{"compound": "ordered In₀.₅Ga₀.₅S₀.₇₅Se₀.₂₅", "space_group": "P3m1", "system": "pressure: 3 GPa", "method": "HSE06+D3(BJ)", "calculated direct band gap [eV]": 1.923}
{"compound": "Sn₂CdPbSe₄", "space_group": "C2/m", "system": "biaxial ε∥ = +3%, (010) plane", "method": "AM05", "calculated VBM–CBM gap [eV]": 0.23}
{"compound": "SnSrO₃", "space_group": "Cmcm", "system": "keeping the CaSnO₃ lattice", "method": "PBEsol", "calculated VBM–CBM gap [eV]": 2.97, "observed": "unstrained SnSrO3 (Pnma): band gap = 4.1 eV"}
{"compound": "ReVS3Te", "space_group": "P3m1", "method": "rVV10", "E_f [eV atom⁻¹]": -0.48}
{"compound": "PbSr₂S₄", "space_group": "P2₁/m", "method": "rev-vdW-DF2", "electron effective mass [m_e]": 0.38}
{"compound": "CuKTe", "space_group": "P6̄m2", "method": "PET-OMat-S (machine-learned potential)", "elastic tensor component C44 [GPa]": 10.04, "ν_VRH": 0.241, "polycrystalline P-wave velocity [km s⁻¹]": 3.465, "S-wave velocity of the polycrystalline material [km s⁻¹]": 2.024, "θD from the mean sound velocity [K]": 215.9}
{"compound": "InZn₂Ca", "space_group": "Fm3̄m", "method": "HSE06", "average DOS within approximately ±0.2 eV of the Fermi level [states/eV per atom]": 0.320}
{"compound": "Mn₂EuSb₂", "space_group": "P3̄m1", "method": "r2SCAN+SOC", "remark": "not the ground state", "calculated VBM–CBM gap [eV]": 0.00}
{"compound": "TaNaO₃", "space_group": "R3̄", "method": "DSH", "calculated direct band gap [eV]": 8.135, "observed": "TaNaO3 (perovskite, Pnma): band gap = 4.0 eV (approximate)"}
{"compound": "Al₂GaN₃", "space_group": "P4/nmm", "system": "biaxial ε∥ = -1.2%, (110) plane", "method": "HSE06", "calculated VBM–CBM gap [eV]": 3.81, "observed": "Al2GaN3 (alloy, P63mc): band gap = 4.87 eV (film, optical transmittance and reflectance)"}
{"compound": "La₃SeS₂", "space_group": "P3̄m1", "method": "r2SCAN+SOC", "average DOS within approximately ±0.2 eV of the Fermi level [states/eV per atom]": 0.584}
{"compound": "BaCaCu2Ga2", "space_group": "P-3m1", "method": "r2SCAN", "volume [Å3/atom]": 23.1}